Calculated properties

| formula | space group | system | functional | remark | calculated band gap [eV] | lab value |
|---|---|---|---|---|---|---|
| Ni2AsSe2 | P6_3/mmc, No. 194 | 2D sheet, 4 monolayers | DFT-LDA | - | 0.00 | - |
| ordered Rb0.5Li0.5Br | P4/nmm, No. 129 | (100) facet, 10.0-Å-thick slab | HISS | - | 5.90 | - |
| Bi3Ga4SbS8 | R-3m, No. 166 | - | r2SCAN meta-GGA | - | 0.00 | - |
| Pd2NiSi4 | C2/m, No. 12 | - | HSE06 hybrid DFT | - | 0.00 | - |
| MnCrV2Ta2 | P4mm, No. 99 | - | MS-B86bl | - | 0.00 | - |
| Al2BP2As | I-4m2, No. 119 | (100) facet, 7.3-Å-thick slab | mBEEF | - | 0.53 | - |
| HgIn4P4S | R3m | (11-20) surface, 8.3 Å film | HLE17 | - | 1.74 | - |
| Cs2IrCl4Br2 | I4/mmm | (100) surface, 3.7 Å film | HSE06 hybrid DFT | doubtful: the cells may be in different spin or electronic states, so their differences needn't come from the stated change | 1.44 | - |
| Rh2V3Ta3 | R32, No. 155 | (10-10) facet, 10.0-Å-thick slab | r2SCAN+SOC | - | 0.00 | - |
| Pt3NiFe4 | I4/mmm, No. 139 | - | PBEsol+DMFT | - | 0.00 | - |
| BiSrCs | P4/nmm, No. 129 | (101) facet, 9.6-Å-thick slab | WC | - | 0.78 | - |
| NiIr3 | P4/mmm, No. 123 | - | HISS | - | 0.00 | - |
| Ga2PtRh4Fe | P4/mmm, No. 123 | - | r2SCAN meta-GGA | - | 0.00 | - |
| La2CoMnO6 | R-3 | (11-20) surface, 5.5 Å film | HSE06 hybrid DFT | - | 1.76 | - |
| In2ScN3 | Immm, No. 71 | - | r2SCAN meta-GGA | - | 1.26 | - |
| Ga3FeSc4 | P4/mmm, No. 123 | - | PBEsol+DMFT | - | 0.00 | - |
| Al5CoTaTi3 | P4mm, No. 99 | (110) facet, 4.0-Å-thick slab | HSE06 hybrid DFT | - | 0.00 | - |
| Zn5Zr4Ca | P4/mmm, No. 123 | (101) facet, 6.6-Å-thick slab | HSE06 hybrid DFT | - | 0.00 | - |
| Zr3Au2In | P4/mmm | (110) surface, 8.7 Å film | HSE06 hybrid DFT | - | 0.00 | - |
| HgAg2GeS4 | I-4, No. 82 | - | HSE06 hybrid DFT | - | 1.57 | - |
| Y2CS | P6_3/mmc, No. 194 | - | r2SCAN meta-GGA | - | 0.33 | - |
| Hf2Si | - | (100)-oriented film, ca. 10 Å thick, outermost hafnium exchanged for niobium | HSE06 hybrid DFT | - | 0.00 | - |
| Sr3NaSb2H | Immm, No. 71 | - | r2SCAN meta-GGA | - | 1.26 | - |
| stishovite (SiO2) | - | (101) facet, 9.0-Å-thick slab | HSEsol | - | 6.08 | bulk SiO2 (P42/mnm): optical gap = 8.75 eV (single crystal, 290 K, optical absorption threshold) |